First-principles data

[HSE06@PBE] zirconium nitride fluoride (space group F-43m), +0.5% uniaxial strain along [001]: calculated band gap = 4.9 eV
[LAK] MgY2NiCu (space group Cmmm): calculated band gap = 0.0 eV
[PBE0] Ga4AlNAs4 (space group I-4m2): calculated direct gap E_g,dir = 1.587 eV
[PBE+D3] tin diselenide (space group Ibam) (remark: doubtful): hole conductivity effective mass (directional harmonic mean) = 0.562 m_e
[hybrid DFT (HSE06)] hafnium silicate (space group Cmmm): calculated band gap = 3.5 eV [experimental value: HfSiO4 (amorphous): band gap 6.0 eV]
[DFT (PBE)] CaAl2ZrO6 (space group P4/mmm): hole conductivity effective mass (directional harmonic mean) = 0.775 m_e
[DFT-LDA] GaAlAsSb (space group P3m1), +3.6% uniaxial strain along [1-100], other dimensions held: E_strain = 10.53 meV per atom, applied uniaxial stress (σ > 0 for tension) = 3.661 GPa
[DFT (PBEsol)] CsAlS2 (space group Fd-3m): ρ = 2.877 g/cm^3, avg. NN distance r_NN = 2.690 Å, a-axis lattice constant = 10.11 Å, mean distance between the sulfur site and the 2 closest atoms = 2.189 Å
[DFT (r2SCAN)] iridium: volume per atom = 14 Å3/atom [experimental value: volume 14.15 Å³/atom (diffraction)]
[MACE-MPA-0 (machine-learned potential)] Ba2ZrPbO6 (space group Fm-3m), -1% biaxial strain in the (111) plane: volume per atom = 16 Å3/atom
[DFT (PBE)] In4Ga3ScN8 (space group Pm): volume per atom = 14 Å3/atom
[revPBE] iridium diselenide (space group P4_2/mnm): DOS within ~0.2 eV of E_F = 1.203 states/eV per atom
[DFT (r2SCAN)] PbSi3 (space group P2/m): volume per atom = 24 Å3/atom
[hybrid DFT (HSE06)] PbV2O6 (space group C2/m), +1.5% biaxial strain in the (001) plane, other dimensions held: calculated direct gap E_g,dir = 3.382 eV [experimental value: unstrained PbV2O6 (Pnma): band gap 2.6 eV]
[DFT-LDA] VGe2Sb (space group R3m): volume per atom = 19 Å3/atom
[MACE-MPA-0 (machine-learned potential)] GeZrO4 (space group Pc): volume per atom = 11 Å3/atom [experimental value: GeZrO4 (I41/a): volume 10.41 Å³/atom (diffraction)]
[DFT (PBEsol)] LaS (space group Fm-3m), on the lattice of LaSe (remark: without LO-TO splitting): top zone-centre optical mode = 218 cm^-1
[MACE-MPA-0 (machine-learned potential)] Mn2SiB (space group Pmn2_1) (remark: without LO-TO splitting): top zone-centre optical mode = 567 cm^-1
[DFT (r2SCAN)] ZrSnSe4 (space group P2/m), -1.5% biaxial strain in the (100) plane (remark: doubtful: the k-mesh, or the interpolation on it, may be too coarse): DOS within ~0.2 eV of E_F = 0.176 states/eV per atom
[PBE+D3] In2PAs (space group Cm) (remark: doubtful: so small a gap may close between the k-points): calculated band gap = 0.1 eV
[GFN1-xTB (tight binding)] InAlPAs (space group R3m), -2% biaxial strain in the (0001) plane (remark: without LO-TO splitting): top zone-centre optical mode = 415 cm^-1
[RPBE] Ba10As5ClBr4 (space group R-3m): electron effective mass m* = 0.44 m_e
[DFT (PBE)] La4CoZn (space group F-43m): heat of formation = -0.2 eV per atom
[MACE-MPA-0 (machine-learned potential)] Al5As4Sb (space group Cm): Debye temperature from elastic wave velocities = 334.1 K
[Stillinger-Weber (force field)] Hg4SSeTe2 (space group P3m1), +2.4% uniaxial strain along [0001], other dimensions held: E_strain = 4.124 meV per atom, applied uniaxial stress (σ > 0 for tension) = 1.811 GPa
[DFT (PBEsol)] LiCAF (space group P312): volume per atom = 12 Å3/atom [experimental value: LiCaAlF6 (P-31c): volume 11.63 Å³/atom (diffraction)]
[DFT (PBEsol)] Mg5Zn (space group P2/m): heat of formation = 0.0 eV per atom
[DFT (PBEsol)] Mn2NiZn (space group P4/mmm), +2% uniaxial strain along [100], other dimensions held: magnetic moment = 1.9 Bohr magnetons per atom
[DFT (PBE)] Sc5AlN6 (space group C2/m): volume per atom = 11 Å3/atom
[DFT-LDA] Zn5S3Se2 (space group R3m), -2.4% uniaxial strain along [1-100]: volume per atom = 20 Å3/atom
[MACE-MPA-0 (machine-learned potential)] GaBP2 (space group P-4m2): volume per atom = 16 Å3/atom
[DFT (PBEsol)] half-Heusler ScAuSn (space group F-43m): heat of formation = -0.8 eV per atom